DFT results

Q: What does GGA-PBEsol give for Zn2Pb3Te5 [#119]?
A: The computed direct band gap is 0.587 eV.

In experiments on MgSe (zincblende, F-43m), the band gap is 4.0 eV.
Q: What does HSE06 give for MgSe (magnesium selenide) [#136]?
A: The computed direct band gap is 3.622 eV.

As measured, unstrained WSe2 (P63/mmc) has a smallest direct gap of 1.62 eV (spectroscopic ellipsometry).
Task: estimate the HSE06+D3(BJ) result for 3R-tungsten diselenide (under biaxial strain of +0.5% in the (0001) plane).
Answer: computed direct band gap 2.190 eV, E_strained − E_unstrained 0.732 meV/atom and ⟨σ_∥⟩ (tension positive) 1.337 GPa

Q: What does r²SCAN give for ZnAl2Te4 (zinc aluminum telluride) [#82]?
A: The computed direct band gap is 2.172 eV.

Task: estimate the DSH result for Ba2LuSbO6 [Fm-3m].
Answer: computed direct band gap 6.767 eV

Q: What does LDA give for LaBiAl2O6 [#44] (remark: doubtful: this method may have relaxed the cell to another structure than the given one)?
A: The computed direct band gap is 2.958 eV.

Task: estimate the HSE06 result for Mg2Ga3AlO8 [#160] (under biaxial strain of -2.25% in the (0001) plane, other dimensions fixed).
Answer: computed direct band gap 5.340 eV

Task: estimate the OFR2 result for SrPdH6 [#166] (-2.25% [0001] uniaxial strain).
Answer: computed direct band gap 2.577 eV

In experiments on In0.6Al0.4P (alloy, P63mc), the band gap is 2.23 eV (nanostructure, 300 K, photoluminescence).
Q: What does HSE06 give for ordered In0.6Al0.4P [#119] (under biaxial strain of -2% in the (001) plane)?
A: The computed direct band gap is 2.105 eV.

Q: What does DD-PBE0 give for ordered GaSe0.5S0.5 [#156]?
A: The computed direct band gap is 2.385 eV.

In experiments on unstrained LaGaO3 (Pnma), the band gap is 4.4 eV.
Task: estimate the HSE12s result for rhombohedral lanthanum gallate (under biaxial strain of +1.2% in the (0001) plane).
Answer: computed direct band gap 5.691 eV

Q: What does MS2 give for marcasite iron ditelluride?
A: The computed direct band gap is 0.943 eV.

As measured, unstrained ZnS (4H, P63mc) has a band gap of 3.85 eV.
Task: estimate the GGA-PBEsol result for 4H-ZnS [P63mc] (+1% uniaxial strain along [0001]).
Answer: computed direct band gap 2.073 eV

Task: estimate the HSE06+D3 result for SiH3Br (bromosilane) [#36] (at p = 3 GPa).
Answer: computed direct band gap 5.880 eV

Task: estimate the GGA-PBEsol result for CaMgO2 (calcium magnesium oxide) [#59] (under biaxial strain of +0.8% in the (001) plane).
Answer: computed direct band gap 4.191 eV

Experiment gives BaO (Fm-3m) a smallest direct gap of 3.98 eV (NaCl type, single crystal, 2 K, direct gap at X point).
Task: estimate the HSE06 result for B1 barium oxide.
Answer: computed direct band gap 3.193 eV

Q: What does r²SCAN give for gahnite (zinc aluminate) (under biaxial strain of -1% in the (110) plane)?
A: The computed direct band gap is 4.803 eV.

Experimentally, Ga0.6Al0.4N (alloy, wurtzite, P63mc) has a band gap of 4.22 eV (film, 295 K, optical transmission).
Task: estimate the SCAN result for ordered Ga0.6Al0.4N [#119].
Answer: computed direct band gap 2.889 eV

Task: estimate the r²SCAN result for Cs2NaInH6 [#225] (at p = 3 GPa).
Answer: computed direct band gap 2.409 eV

Q: What does HSE06 give for RbSnAlF6 [#1] (constrained to the CsSnAlF6 lattice)?
A: The computed direct band gap is 6.101 eV.

Q: What does M08-SO give for CdGa4Bi4Se [R3m] (remark: doubtful: the k-points may have missed a band edge, or a crossing of bands)?
A: The computed direct band gap is 0.994 eV.

Q: What does GW (G0W0 from r2SCAN) give for MgHg2Se3 [P63mc]?
A: The computed direct band gap is 0.517 eV.

Task: estimate the r2SCAN0 result for Al2NP [#160] (at p = 7.5 GPa).
Answer: computed direct band gap 1.293 eV

Task: estimate the HSE06 result for V2MoO8 [#35] (under biaxial strain of +2% in the (001) plane).
Answer: computed direct band gap 2.441 eV